Calculated properties

- GdPt in Pnma: GGA-PBEsol volume 21.9 Å3/atom [experiment: volume 22.25 Å³/atom (diffraction)]
- CsErZnSe₃ in Cmcm: B3LYP lattice constant a 4.220 angstrom, cell parameter along the b axis 16.494 angstrom, c 11.089 angstrom [experiment: a = 4.117, b = 15.816, c = 10.857 Å (153 K, diffraction, on the paper's own axes)]
- alpha-Sm in R-3m: r2SCAN+D4 sound velocity, longitudinal 2.94 km s⁻¹, transverse sound velocity vt 1.74 km s⁻¹, Debye temperature θD 176 K [experiment: longitudinal speed of sound 2.875 km/s (293 K), transverse speed of sound 1.64 km/s, Debye temperature 166 K (rhombohedral)]
- marcasite-type RuP₂ in Pnnm: r2SCAN+rVV10 formation energy per atom -0.70 eV atom⁻¹
- cubic SrTiO₃ in Pm3̄m: r²SCAN (remark: of the electrons alone, at long wavelengths) optical refractive index 2.37, optical anisotropy Δn 0.000 [experiment: refractive index 2.49; SrTiO3 (phase not stated): size of the birefringence 0.001 (single crystal, 99% 18O-substituted, ferroelectric, approximate low-temperature maximum, zero field, rotating analyzer)]
- Ni3S2 in R32: vdW-DF-cx sound velocity, longitudinal 6.04 km s⁻¹, transverse sound velocity vt 3.13 km s⁻¹, Debye temperature θD 441 K
- EuB₆ in Pm3̄m: r2SCAN+rVV10 C33 460 GPa, C44 73.2 GPa, C66 73.2 GPa [experiment: C44 60 GPa (single crystal, 200 K, ultrasonic)]
- fluorite-type TbO₂, 4f electrons treated as valence: HSEsol volume 11.6 Å3/atom [experiment: volume 11.85 Å³/atom (diffraction)]
- η-Ti₄Ni₂O: vdW-DF2 (remark: in its own antiferromagnetic order) net magnetic moment μ 0.00 Bohr magnetons per atom
- B2 LaMg: revPBE+D3 formation energy per atom -0.09 eV atom⁻¹ [experiment: formation enthalpy -4.3 kcal/mol (298 K)]
- PtS in P42/mmc: MS2 volume 18.5 Å3/atom [experiment: volume 18.36 Å³/atom (diffraction)]
- Bi₂O₂Se in I4/mmm: LDA high-frequency dielectric constant 12.9 [experiment: electronic permittivity 13.3 (single crystal, in the basal plane, infrared reflectivity fit)]
- Be4Si2O7(OH)2 in Cmc21: revPBE+D3 formation energy per atom -2.37 eV atom⁻¹
- LiSrAl₃N₄ in P1̄: vdW-DF2 calculated smallest valence-to-conduction band separation at the same k-point 3.20 eV
- Bi4GeTe7 in P-3m1, on the r2SCAN+rVV10 structure: G0W0 from r2SCAN calculated Eg 1.01 eV [experiment: band gap 0.17 eV (layered, alternating Bi2Te3 quintuple and GeBi2Te4 septuple layers, PbBi4Te7 type, single crystal, 23 K, ARPES)]
- KSb in P2₁/c: HSE calculated smallest valence-to-conduction band separation at the same k-point 1.21 eV [experiment: band gap 0.9 eV]
- lanthanum orthoferrite (LaFeO₃): r²SCAN atomisation energy per atom 6.20 eV atom⁻¹
- orthorhombic CaTa₂O₆: BLYP volume 13.1 Å3/atom [experiment: volume 12.41 Å³/atom (diffraction)]
- calomel (HgCl): HSE lattice constant a 4.751 angstrom, c 11.066 angstrom [experiment: a = 4.46, c = 10.91 Å (HgCl type)]
- HfAu₂ in I4/mmm: MS2 net magnetic moment μ 0.00 Bohr magnetons per atom
- BiO(IO3) in Pca21: HSE lattice constant a 5.675 angstrom, cell parameter along the b axis 11.207 angstrom, c 5.755 angstrom [experiment: a = 5.658, b = 11.039, c = 5.748 Å (296 K, diffraction, on the paper's own axes)]
- HgIn₂Te₄ in I4̄2m: revPBE+D3 volume 33.8 Å3/atom [experiment: HgIn2Te4 (I-4): volume 33.81 Å³/atom (diffraction)]
- Pb3(B3O7)(NO3) in Pnma, on the r2SCAN structure: G0W0 from PBE calculated Eg 5.57 eV
- CuSe₃Br in Pmna: r²SCAN bulk elastic modulus 21 GPa
- scheelite-type BaWO4 in I41/a: rev-vdW-DF2 formation energy per atom -2.81 eV atom⁻¹ [experiment: formation enthalpy -402 kcal/mol, or -2.91 eV/atom (298 K)]
- KAg₂PS₄ in I4̄2m: HSEsol calculated smallest valence-to-conduction band separation at the same k-point 2.79 eV
- rock salt BaTe in Fm3̄m: SCAN calculated Eg 1.97 eV
- beta-GeS₂: r2SCANh calculated Eg 3.44 eV [experiment: GeS2 (amorphous): optical gap 3.07 eV (298 K, Tauc gap)]
- FeSO₄ in Pnma: MS2 volume 11.9 Å3/atom [experiment: volume 11.81 Å³/atom (293 K, diffraction)]
- H4B2O4 in P21/c: GGA-PBEsol volume 9.6 Å3/atom [experiment: volume 8.98 Å³/atom (273 K, diffraction)]
- BaHgS₂ in Pmc2₁: r²SCAN lattice constant a 4.249 angstrom, cell parameter along the b axis 14.483 angstrom, c 7.397 angstrom [experiment: a = 4.217, b = 14.409, c = 7.335 Å (296 K, diffraction, on the paper's own axes)]
- Co2VGa in Fm-3m: vdW-DF-cx net magnetic moment μ 0.50 Bohr magnetons per atom [experiment: saturation moment per atom 0.487 μB (at 4.2 or 5 K)]